DFT results

Q: What does optB86b-vdW give for NaLi8Sb3 (#164)?
A: The E_form is -0.6 eV per atom.

Task: estimate the r²SCAN result for Ba2O(O2) (#60).
Answer: E_form -2.3 eV per atom

Q: What does r²SCAN give for TiWC2 (#187)?
A: The E_form is -0.4 eV per atom.

Q: What does r²SCAN give for Ni3Be2 (P4/mmm)?
A: The E_form is -0.4 eV per atom.

Q: What does r²SCAN give for CaBe8C3N2 (#164)?
A: The E_form is -0.6 eV per atom.

Task: estimate the r2SCAN+rVV10 result for La32RuBi15Sb15Te (#221).
Answer: E_form -1.4 eV per atom

Task: estimate the r2SCAN+rVV10 result for TlIn5GaO9F3 (#1).
Answer: E_form -2.0 eV per atom

Task: estimate the r²SCAN result for Cu5CoAs2Se4 (#187).
Answer: E_form 0.0 eV per atom

Experimentally, Mg3(PO4)2 (P21/c) has a formation enthalpy of -3790 kJ/mol.
Task: estimate the r²SCAN result for farringtonite Mg3(PO4)2.
Answer: E_form -2.9 eV per atom

Task: estimate the r2SCANh result for Mg3WO6 (#14).
Answer: E_form -2.7 eV per atom

Task: estimate the HSE06 result for CsDyO2 (#194).
Answer: E_form -2.7 eV per atom

Task: estimate the r²SCAN result for U4Ru7Ge6 (#229).
Answer: E_form -0.6 eV per atom

Task: estimate the r2SCAN+rVV10 result for tetragonal TlInTe2 (#140).
Answer: E_form -0.5 eV per atom

Q: What does r²SCAN give for GeNb3S6 (#193)?
A: The E_form is -1.1 eV per atom.

Task: estimate the HSE06 result for defect chalcopyrite ZnAl2Te4.
Answer: E_form -0.6 eV per atom

Task: estimate the r2SCAN+D4 result for Cu2HfI6 (P1).
Answer: E_form -0.7 eV per atom

Task: estimate the r²SCAN result for Ho2NiSn6 (#65).
Answer: E_form -0.5 eV per atom

Task: estimate the PBEsol result for Pd3Te2 (#155).
Answer: E_form -0.4 eV per atom

Task: estimate the r²SCAN result for PtGe3O8 (#15).
Answer: E_form -1.5 eV per atom

Task: estimate the r²SCAN result for NaPrBiScO6 (Pc).
Answer: E_form -2.5 eV per atom

Q: What does r²SCAN give for RhPdSi (#216)?
A: The E_form is -0.8 eV per atom.

Q: What does r2SCAN+rVV10 give for MgAl2Te4 (#166)?
A: The E_form is -0.7 eV per atom.

Task: estimate the r2SCAN+rVV10 result for Ge (P2/m).
Answer: E_form 0.0 eV per atom

Task: estimate the r²SCAN result for Er7Os4Ag3 (P4/mmm).
Answer: E_form -0.4 eV per atom

In the lab, VF3 (R-3c) shows a formation enthalpy of -1263 kJ/mol (quoted experimental enthalpy).
Task: estimate the r2SCAN+U result for VF3 (#167).
Answer: E_form -3.2 eV per atom

Q: What does r2SCAN+rVV10 give for Ba2Nd2Mg2H (I-4)?
A: The E_form is -0.1 eV per atom.

Q: What does r2SCAN+rVV10 give for K3SbO4 (#2)?
A: The E_form is -1.8 eV per atom.

Task: estimate the HSE06 result for KNaGa2O4 (#82).
Answer: E_form -1.9 eV per atom

Q: What does r²SCAN give for LiCu4Cd6Ga5S16 (#3)?
A: The E_form is -0.8 eV per atom.

Task: estimate the HSE06 result for Mg5Zn2O7 (#36).
Answer: E_form -2.4 eV per atom

Task: estimate the r2SCAN+rVV10 result for Cs2AuH2 (R-3m).
Answer: E_form -0.2 eV per atom

Task: estimate the r2SCAN+rVV10 result for Ba5Bi2O2 (#123).
Answer: E_form -1.9 eV per atom